Computed values

| compound | space group | system | functional | result |
|---|---|---|---|---|
| F9V2 | No. 9 | - | r2SCAN+U+rVV10 | density 3.45 g/cm³; energy above competing phases 24 meV/atom |
| As2CoCsS2Zr3 | No. 166 | - | r2SCAN meta-GGA | magnetic moment 0.0 μB/atom |
| BCrGa | No. 63 | (010) facet, sites: 2 | RPA, on RPBE's structures | adsorption energy of CO in the RPA -0.16 eV |
| CoScTe | F-43m | - | r2SCAN meta-GGA | formation energy -0.8 eV/atom |
| Ca2LaNi5 | No. 164 | - | r2SCAN+rVV10 | bulk modulus 55 GPa |
| ordered Ga0.25Al0.75N | No. 31 | - | r2SCAN+rVV10 | bulk modulus 210 GPa |
| Be11CaSe12 | No. 162 | - | r2SCANh | calculated band gap 1.2 eV |
| CaNi2O4 | No. 70 | - | HSE06 hybrid DFT | calculated band gap 2.4 eV |
| Al6BeHgIr7Rh | No. 129 | - | r2SCAN meta-GGA | volume 14 Å³/atom |
| ordered Ta0.5Nb0.5B | No. 38 | (100) facet | r2SCAN meta-GGA | surface energy 3.5 J/m2 |
| Al9Ir3La2 | No. 63 | (010) facet | r2SCAN meta-GGA | surface energy 1.6 J/m2 |
| Sc5Pd4Pt5ZnSn4 | P3m1 | (01-13) surface | r2SCAN meta-GGA | surface energy 1.3 J/m2 |
| OSe3Te | No. 1 | substitutional nitrogen impurity at the oxygen site (N_O) | the study of a defect (r2SCAN+rVV10, along one configuration coordinate) | defect's Huang-Rhys factor 33.5; room-temperature width of the acceptor's emission band 0.39 eV |
| BeN4Si2Zn | No. 31 | - | HSE06 hybrid DFT | volume 9 Å³/atom |
| Ge8HMn8Pd15 | No. 216 | - | r2SCAN meta-GGA | formation energy -0.4 eV/atom |
| Ge3Mn2Zr3 | No. 63 | - | r2SCAN meta-GGA | volume 18 Å³/atom |
| Mn5Co3B32 | P2/m | dilute Cu solute | r2SCAN meta-GGA | heat of solution of Cu 1.74 eV; heat of solution of Cu at saturation 1.74 eV; change of volume by one atom of Cu 2.1 Å³; excess of the heat at saturation over that from the element 0.00 eV |
| C14 WBe2 | P63/mmc | (0001) surface, slab: large | r2SCAN meta-GGA | adsorption energy of H2O by r2SCAN -1.17 eV; adsorption energy of NH3 by r2SCAN -1.58 eV; adsorption energy of H2O less that of NH3 by r2SCAN 0.41 eV |
| AgHfScSe4 | No. 74 | - | HSE06 hybrid DFT | calculated least direct gap 1.15 eV; calculated band gap with spin-orbit coupling 1.05 eV; density 6.08 g/cm³; energy above competing phases -5 meV/atom |
| hexagonal NiO3Sr | - | (10-10) facet, no spin | r2SCAN meta-GGA | surface energy 0.7 J/m2 |
| AuRb3Se2 | No. 167 | - | r2SCAN+rVV10 | density 4.43 g/cm³; energy above competing phases -45 meV/atom; cohesive energy 3.04 eV/atom |
| MgN2O2PY | No. 62 | - | an estimate of Ce³⁺'s light (PBEsol ΔSCF and a learned potential's force constants, scaled to measurement) | estimated energy of Ce³⁺'s 5d-4f emission 2.68 eV |
| monoclinic CaO6Sr2W | - | - | HSE06 hybrid DFT | magnetic moment 0.0 μB/atom |
| AgAlSeTe | No. 24 | - | HSE06 hybrid DFT | calculated least direct gap 2.07 eV |